Simulation summary

1. RaCe₂MnS₅ [I4/mcm, tetragonal]: r2SCAN m(Ce) 0.99 μB
2. CaYbAgSi₃ [Fmmm, orthorhombic]: r2SCAN number of electrons in occupied 5d states per Yb atom 1.9, occupied Yb 5d band center relative to the Fermi level -3.91 eV, number of electrons in occupied 4f states per Yb atom 13.8, occupied Yb 4f band center relative to the Fermi level -0.30 eV, number of electrons in occupied 4d states per Ag atom 9.7, occupied Ag 4d band center relative to the Fermi level -6.02 eV
3. RbInBr₂ [P4/mmm, tetragonal]: r2SCAN+rVV10 shifted to the HSE06 gap refractive index n (λ → ∞) 2.04, electronic dielectric constant 4.16, RI at 589 nm 2.22, optical birefringence (λ → ∞) 0.012, optical birefringence at 589 nm 0.015, threshold energy for direct absorption of 1 per micrometer 2.34 eV
4. filled skutterudite LaFe₄Sb₁₂: r2SCAN magnitude of the Fe spin magnetic moment with spin-orbit coupling 1.14 μB
5. Sc₄As₃Te [P6₃/mmc, hexagonal]: r2SCAN imaginary dielectric function ε2 (interband only) at 0.5 eV 24, imaginary dielectric function ε2 (interband only) at 0.75 eV 32, imaginary dielectric function ε2 (interband only) at 1 eV 10, imaginary dielectric function ε2 (interband only) at 1.25 eV 7.1, imaginary dielectric function ε2 (interband only) at 1.5 eV 8.3, imaginary dielectric function ε2 (interband only) at 2 eV 9.0
6. ScCrMnC₂ [C2/m, monoclinic]: r2SCAN ρλ along the worst axis 94.0 ×10⁻¹⁶ Ω m²
7. ordered LaMg₁.₅Zn₀.₅Ni [Cm, monoclinic]: r2SCAN reflectance at a wavelength of 450 nm 60 %, reflectance at a wavelength of 550 nm 61 %, reflectance at a wavelength of 633 nm 60 %, reflectance at a wavelength of 650 nm 59 %
8. MnCo₅Pt₆ [P2/m, monoclinic]: r2SCAN net magnetic moment μ 1.38 Bohr magnetons per atom
9. SrY₃In₄ [P4/mmm, tetragonal]: r2SCAN unscreened free-electron (Drude) plasma energy 4.04 eV, lowest volume plasmon energy Ep 11.98 eV, localised surface plasmon Q factor (−ε1/ε2) for 633 nm light 0.01, solar absorptance of an opaque sample 41 %, light transmittance τv of a 10 nm layer 17 %, spectral width of the hyperbolic regime 0.00 eV
10. LuFeBr [P3̄m1, trigonal]: r2SCAN+rVV10 V/N 22.4 Å³ per atom
11. (NH₄)₂S₅ [P2₁/c, monoclinic]: r2SCAN+rVV10 average QTAIM charge of N -1.18 e, average QTAIM charge of H 0.48 e, average QTAIM charge of S -0.29 e
12. Ag₇S₂ClF₂ [Imm2, orthorhombic]: HSE06 computed Eg^dir 2.03 eV, computed SOC-corrected band gap 1.31 eV
13. GeSiF6 [Fmmm]: r2SCAN+rVV10 nearest-neighbour Si–F distance 1.69 Å, nearest-neighbour Ge–F distance 2.18 Å
14. Sc₄Fe₃In₁₆ [P4/mmm, tetragonal]: r2SCAN formation enthalpy -0.17 eV per atom
15. 1T-MoS2 [P-3m1]: r2SCAN+rVV10 G 38.1 GPa, Young's modulus 91.7 GPa, Poisson ratio 0.20, density 4.96 g/cm^3, bulk modulus under hydrostatic loading 41.8 GPa, A^U 4.9 [measured: MoS2 (P63/mmc): bulk modulus 53.4 GPa (powder, energy-dispersive synchrotron XRD in a diamond anvil cell); MoS2 (molybdenite, P63/mmc): density 5.06 g/cm³; MoS2 (phase not stated): Young's modulus 270 GPa (2D material)]
16. La₂Pt₃GaAl₄ [P4̄m2, tetragonal]: r2SCAN free-carrier plasma frequency 4.24 eV, square root of the mean-square Fermi velocity 4.75 ×10⁵ m/s, ρλ 14.2 ×10⁻¹⁶ Ω m², ωp,min 2.52 eV, highest plasma frequency ωp in any direction 4.87 eV, ρ × λ (best axis) 10.9 ×10⁻¹⁶ Ω m²
17. VIr₂Pd [Ama2, orthorhombic]: r2SCAN V-3d N(EF) per eV per V atom 0.90, Ir-5d N(EF) per eV per Ir atom 0.57, Pd-4d N(EF) per eV per Pd atom 0.49
18. Sr₃CoInO₆ [R3̄c, rhombohedral]: r2SCAN+U energy offset between the first and second valence bands 0.02 eV
19. ordered Ag₃In₀.₂Al₀.₈ [P4/mmm, tetragonal]: r2SCAN average QTAIM charge of Ag -0.30 e, average QTAIM charge of In 0.44 e, average QTAIM charge of Al 1.01 e
20. LaSbS [P4/nmm]: r2SCAN+rVV10 reflectance at a wavelength of 450 nm 28 %, reflectance at a wavelength of 550 nm 36 %, reflectance at a wavelength of 633 nm 42 %, reflectance at a wavelength of 650 nm 43 %
21. Ag₂As₂O₇ [C2/m, monoclinic]: r2SCAN net magnetic moment μ 0.00 Bohr magnetons per atom
22. Zr₂RhPt₅ [Pbam, orthorhombic]: r2SCAN imaginary dielectric function ε2 (interband only) at 0.5 eV 12, imaginary dielectric function ε2 (interband only) at 0.75 eV 20, imaginary dielectric function ε2 (interband only) at 1 eV 16, imaginary dielectric function ε2 (interband only) at 1.25 eV 19, imaginary dielectric function ε2 (interband only) at 1.5 eV 29, imaginary dielectric function ε2 (interband only) at 2 eV 27
23. C8H10N4OS2 [P21]: r2SCAN+rVV10 number of electrons in occupied 2p states per N atom 3.2, occupied N 2p band center relative to the valence band maximum -5.50 eV, number of electrons in occupied 3p states per S atom 4.1, occupied S 3p band center relative to the valence band maximum -2.37 eV
24. Ca2CdTeO6 [P21/c]: r2SCAN B/G 2.32, longitudinal sound velocity 6.24 km/s, transverse sound velocity 3.26 km/s, Debye-averaged speed of sound 3.65 km/s, T_Debye 465 K, κ_min 1.3 W/(m·K)